Computed values

Within HISS, a neutral missing indium atom in RuIn₂BiO₈ [Cmmm] (calculated in a cell of 24 atoms) is found to have a total spin moment ms of the cell of 1 μ_B and a largest atomic spin magnetic moment of 1.157 μ_B.

TiNbC [R3m] was studied in SevenNet-l3i5 (machine-learned potential), where its elastic tensor component C44 equals 40.02 GPa, its Poisson's ratio from the Hill-averaged bulk and shear moduli equals 0.312, its polycrystalline longitudinal sound velocity equals 5.858 km s⁻¹, its polycrystalline shear wave velocity equals 3.064 km s⁻¹ and its θD from elastic constants equals 425.4 K.

ordered Si₀.₅Ge₀.₅(100) surface [Pnnm] (d_slab = 11.1 Å, hydrogen termination) was studied in r2SCAN, where its calculated direct gap Eg,dir equals 1.390 eV.

Fe₇Co₅Ni₂ [P4/mmm] was studied in HSE06, where its density of states N(E) averaged over approximately EF ± 0.4 eV equals 0.170 states/eV per atom, its spin polarization near the Fermi level equals 32.78 % and its largest atomic spin magnetic moment equals 3.371 μ_B.

Within rVV10, a neutral selenium antisite on the molybdenum site (site 3 of 4) in ordered MoSe₁.₂₅Te₀.₇₅ [Pm] (24-atom supercell, elemental reference states) is found to have a ΔEf of 3.60 eV.

The (100) surface of CuAsSe2 [Pna21] (7.6 Å film) was studied in HISS, where its ionization energy equals 5.79 eV.

Within HISS, FeCoNi(001) surface [Pnma] (3.7 Å thin film) (remark: doubtful: it includes the strain energy of another functional's geometry) is found to have a γ_surf of 1.33 J/m².

A neutral Y vacancy (site 3 of 3) in Y6TaNbO14 [C2/m] (44-atom cell) was studied in WC, where its total spin moment ms of the cell equals 3 μ_B and its largest atomic spin magnetic moment equals 0.729 μ_B.

Within HSE06, an ultrathin sheet of GeSe [R3̄m] (2-layer stack) is found to have a calculated direct gap Eg,dir of 1.294 eV and a hole effective mass (harmonic mean over directions) of 0.249 m_0. As measured, GeSe (Pnma) has a smallest direct gap of 1.52 eV (nanostructure, 4 layers, diffuse reflectance).

Nb₂Mo₄IrAl [Pm] was studied in r2SCAN, where its density of states N(E) averaged over approximately EF ± 0.4 eV equals 0.947 states/eV per atom.

Within r2SCAN, YO(112̄0) surface [R3̄m] (10.7 Å thin film) is found to have a γ_surf of 1.06 J/m².

Within vdW-DF3-opt1, a neutral Sc vacancy (site 2 of 3) in Sc5As4Se [Immm] (30-atom cell) is found to have a density of states N(E) averaged over approximately EF ± 0.4 eV of 0.190 states/eV per atom.